Computed values

| Formula | Symmetry | Case | Theory | Remark | Result | experimental value |
|---|---|---|---|---|---|---|
| ErPt | Pnma | (211) surface | r2SCAN | - | surface energy σ 1.36 J/m² | - |
| AgOF | Immm | - | HSE06 | - | theoretical band-gap energy 1.65 eV | - |
| (211)-oriented InAg$_5$Ba surface | I$\bar{4}$m2 | - | r2SCAN | - | surface energy σ 0.73 J/m² | - |
| sodium zinc orthosilicate | Pc | - | the study of doping limits (r2SCAN, against HSE06's band edges) | - | E$_F$ − E$_V$ at the p-type doping limit 1.28 eV; E$_{CBM}$ − E$_{pin}$ for n-type doping 0.51 eV | - |
| AuLaS$_2$ | Pnnm | - | r2SCAN | - | D$_{calc}$ 6.45 g/cm³; energy above the convex hull of competing phases 14 meV/atom; cohesive energy E$_c$ 4.92 eV atom⁻¹ | - |
| NiThGe$_2$ | Cmcm | - | r2SCAN | - | K$_0$ 127 GPa | - |
| SmPd2Ga2 | I4/mmm | - | r2SCAN | - | D$_{calc}$ 8.97 g/cm³; energy above the convex hull of competing phases 26 meV/atom; density of states at the Fermi energy 0.67 per eV per atom | - |
| TiPt7 | Fm-3m | (211) surface | r2SCAN | - | surface energy σ 1.97 J/m² | - |
| (001)-oriented Sc$_4$CSb$_2$ surface | I4/mmm | - | r2SCAN+rVV10 | - | work function 3.05 eV | - |
| SnZnAg$_2$Te$_2$Se$_2$ | C2 | - | the study of doping limits (r2SCAN+rVV10, against HSE06's band edges) | - | E$_F$ − E$_V$ at the p-type doping limit -0.12 eV; E$_{CBM}$ − E$_{pin}$ for n-type doping 0.16 eV | - |
| (120)-oriented In$_9$Ni$_4$Y$_{11}$ surface | Cmmm | - | r2SCAN | - | work function 3.59 eV | - |
| beta-gallium sesquiselenide | Cc | - | r2SCANh | - | ΔE$_f$ -0.74 eV atom⁻¹ | Ga2Se3 (cubic, F-43m): formation enthalpy -408.8 kJ/mol (298 K) |
| Cs2Pd2Ag | R-3m | - | r2SCAN+rVV10 | - | cell volume per atom 40.2 Å^3/atom | - |
| Nb$_8$Ta$_7$C$_{16}$Po | P$\bar{1}$ | - | r2SCAN | - | D$_{calc}$ 10.89 g/cm³; energy above the convex hull of competing phases 233 meV/atom; cohesive energy E$_c$ 7.63 eV atom⁻¹; density of states at the Fermi energy 0.30 per eV per atom | - |
| Fe$_3$Ca$_3$SbSi$_2$O$_{14}$ | P321 | - | HSE06 | - | theoretical lowest direct bandgap 4.33 eV; D$_{calc}$ 3.93 g/cm³; energy above the convex hull of competing phases 21 meV/atom | - |
| (001)-oriented AlTi$_2$Si$_3$ surface | Amm2 | - | r2SCAN | - | H adsorption energy (r2SCAN) 0.23 eV | - |
| ZrYSb | I4/mmm | - | r2SCAN+rVV10 | the magnetic order is undecided | magnetic moment 0.11 μB per atom | - |
| Ag$_4$Ir$_3$NbS$_8$O$_{32}$ | C2/m | - | r2SCANh | - | theoretical band-gap energy 1.77 eV | - |
| ZnAuSc | Cmcm | - | r2SCAN | - | theoretical band-gap energy 0.00 eV | - |
| Sn$_2$In$_2$CuAgS$_8$ | Imm2 | - | r2SCAN | - | high-frequency dielectric constant ε$_∞$ (r2SCAN) 8.22 | - |
| Sn$_{15}$Mg$_{16}$GeO$_{48}$ | R3 | - | r2SCANh | - | magnetic moment 0.00 μB per atom | - |
| MgY$_4$S$_2$ | Cmcm | - | r2SCAN+rVV10 | - | D$_{calc}$ 4.16 g/cm³; energy above the convex hull of competing phases 22 meV/atom; cohesive energy E$_c$ 4.95 eV atom⁻¹; density of states at the Fermi energy 0.62 per eV per atom | - |
| YW15Rh48 | Fmm2 | - | PBEsol | - | D$_{calc}$ 14.47 g/cm³; energy above the convex hull of competing phases 2 meV/atom; density of states at the Fermi energy 0.73 per eV per atom | - |
| MgCu$_2$SiSe$_4$ | I$\bar{4}$ | nonmagnetic calculation | HSE06 | - | theoretical lowest direct bandgap 2.20 eV; D$_{calc}$ 4.61 g/cm³ | MgCu2SiSe4 (orthorhombic, Pmn21): density 4.676 g/cm³ (single crystal, calculated from X-ray cell) |
| Sc$_2$Cu$_2$O$_5$ | Pna2$_1$ | - | r2SCAN+U | - | D$_{calc}$ 4.89 g/cm³; energy above the convex hull of competing phases 27 meV/atom | - |
| T′-La2PdO4 | I4/mmm | no spin | r2SCAN | - | cell volume per atom 14.8 Å^3/atom | La2PdO4 (I4/mmm): volume 14.82 Å³/atom (diffraction) |
| ZnErCsO$_3$ | Cmcm | neutral O monovacancy, O-rich | r2SCAN | - | defect formation energy 4.81 eV | - |
| SrBi3 | Pm-3m | (111) surface | r2SCAN | - | H$_2$O adsorption energy ΔE$_{ads}$ in the molecular state from r2SCAN -0.69 eV | - |
| Zr$_3$GaTe$_3$ | P2$_1$/m | - | r2SCAN | - | K$_0$ 58 GPa | - |
| Ti$_3$Pb$_4$TeO$_{13}$ | R3m | - | r2SCANh | - | magnetic moment 0.00 μB per atom | - |
| Al$_2$Ag$_2$SeS$_3$ | C2 | - | HSE06 | - | theoretical band-gap energy 2.90 eV | - |
| (112)-oriented Mo$_4$TaSi$_3$ surface | I4/mcm | - | r2SCAN | - | work function 4.07 eV | - |